Simulation summary

crystal & space group & system & theory & remark & result & lab value \\
\hline
Hf5Ga2N3 & R-3m & neutral Hf interstitial, 40-atom cell, from the pure elements & DFT-PBEsol & - & E$_{form}$ 2.38 eV & - \\
BiCaO$_3$ & C2/c, monoclinic & $\mathrm{Va_{Bi}}$ (q = 0) center (site 1 of 2), 40-atom cell, from the pure elements & DFT (LDA) & doubtful: it includes the strain energy of another functional's geometry & E$_{form}$ 5.82 eV & - \\
RbKAg2Te2 & P-3m1 & - & DFT-r2SCAN & - & cell parameter a 4.808 Å; unit-cell parameter c 9.932 Å & - \\
Ga$_2$Co$_2$Y & I4/mmm, tetragonal & - & DFT-PBEsol & - & DOS near E$_F$ (about ±0.2 eV) 0.590 states/eV per atom; arithmetic mean of the Voigt and Reuss shear moduli 49.82 GPa; VRH Young's modulus 132.0 GPa; stiffness matrix element C11 177.0 GPa; stiffness matrix element C12 101.6 GPa; stiffness matrix element C13 97.48 GPa & - \\
TaRh2Al & P4/mmm & - & BEEF-vdW & - & DOS near E$_F$ (about ±0.2 eV) 0.516 states/eV per atom; Fermi-surface average of v$_F$ 5.782 10⁵ m/s & - \\
zinc tungstate (ZnWO$_4$) & I4$_1$/a, tetragonal & - & DFT-HSE06 & - & atomic volume 11.5 A^3/atom & ZnWO4 (P2/c): volume = 11.03 Å³/atom (diffraction) \\
Ir$_6$Mo$_5$Ta & Pmm2, orthorhombic & - & MS1 & doubtful: it includes the strain energy of another functional's geometry & ΔH$_{mix}$ relative to MoIr (Pmma) and TaIr (Pmma) -7.822 meV/atom & - \\
Au$_2$Ni & I4/mmm, tetragonal & (110) surface plane, 10.0 Å film & DFT-r2SCAN & doubtful: it includes the strain energy of another functional's geometry & surface energy σ 1.37 J/m2 & - \\
Ru$_2$WSi & - & (110)-oriented slab, about 8 Å thick (on the ordered crystal's own axes), with Fe for the outermost Ru & HISS & - & DOS near E$_F$ (about ±0.2 eV) 0.277 states/eV per atom; spin polarization near the Fermi level 1.24 %; maximum local spin moment 2.800 μ_B & - \\
dinickel boride (Ni$_2$B) & Pnma, orthorhombic & (001) surface plane, 9.3 Å film & DFT-r2SCAN & - & DOS near E$_F$ (about ±0.2 eV) 0.546 states/eV per atom & - \\
PbCoIrO$_6$ & P312, trigonal & $\mathrm{O_{i}}$ (q = 0) center, 27-atom cell & r2SCAN+rVV10 & - & DOS near E$_F$ (about ±0.4 eV) 0.406 states/eV per atom; spin polarization near the Fermi level -0.82 %; maximum local spin moment 0.896 μ_B & - \\
Zr$_2$O & - & (010)-oriented slab, about 8 Å thick, with Ti for the outermost Zr & DFT-HSE06 & - & computed band gap 0.00 eV & - \\
CaPtSi & P21/c & (010) surface, 5.7 Å film & DFT-PBEsol & - & DOS near E$_F$ (about ±0.2 eV) 0.479 states/eV per atom & - \\
Y4Ir2Pd & R-3m & - & DFT-r2SCAN & - & DOS near E$_F$ (about ±0.4 eV) 0.484 states/eV per atom & - \\
HfSeH$_2$ & R-3m, rhombohedral & - & r2SCAN+rVV10 & - & electron effective mass m* 0.49 m₀ & - \\
Cu$_9$Zr$_2$Y & R-3m, rhombohedral & $\mathrm{Va_{Cu}}$ (q = 0) center (site 2 of 3), 36-atom cell, from the pure elements & DFT-PBEsol & - & E$_{form}$ 1.08 eV & - \\
Bi$_2$Ca$_2$RbCs & P4mm, tetragonal & $\mathrm{Va_{Ca}}$ (q = 0) center, 24-atom cell & AM05 & doubtful: the moment doesn't fit the electron count, so bands are partly filled on this k-mesh & computed width of the largest electronic gap close to E$_F$ 0.599 eV; computed energy of the lowest unoccupied state relative to the highest occupied state 0.000 eV & - \\
zircon-type LuVO4 & I41/amd & - & vdW-DF-C09 & - & computed width of the largest electronic gap close to E$_F$ 3.009 eV; computed energy of the lowest unoccupied state relative to the highest occupied state 3.009 eV & band gap = 3.76 eV (optical absorption) \\
Ta3Al2 & P4/mbm & - & DFT (LDA) & - & DOS near E$_F$ (about ±0.2 eV) 0.327 states/eV per atom & - \\
ordered SnS$_{0.5}$Se$_{1.5}$ & Pmn2$_1$, orthorhombic & - & PET-OMat-S+D3(BJ) (machine-learned potential) & - & enthalpy of formation -0.42 eV atom⁻¹ & - \\
BiIn$_9$Mg$_2$ & P4/mmm, tetragonal & $\mathrm{Ca_{Mg}}$ center, 1 in 4 & DFT-r2SCAN & - & DOS near E$_F$ (about ±0.4 eV) 0.422 states/eV per atom & - \\
AgPd$_3$ & Cmmm, orthorhombic & $\mathrm{N_{i}}$ (q = 0) center, 32-atom cell, Ag-rich & DFT-PBEsol & - & E$_{form}$ 1.18 eV & - \\
Sn$_3$Ti$_2$Se$_{10}$ & C2/m, monoclinic & two-dimensional crystal, 2 layers & HSE06+D3(BJ) & - & WF 6.10 eV & - \\
NiPd4Ag3 & Fmmm & - & EAM (force field) & - & S-wave velocity of the polycrystalline material 1.913 km/s; Debye temperature derived from elastic moduli 260.0 K & - \\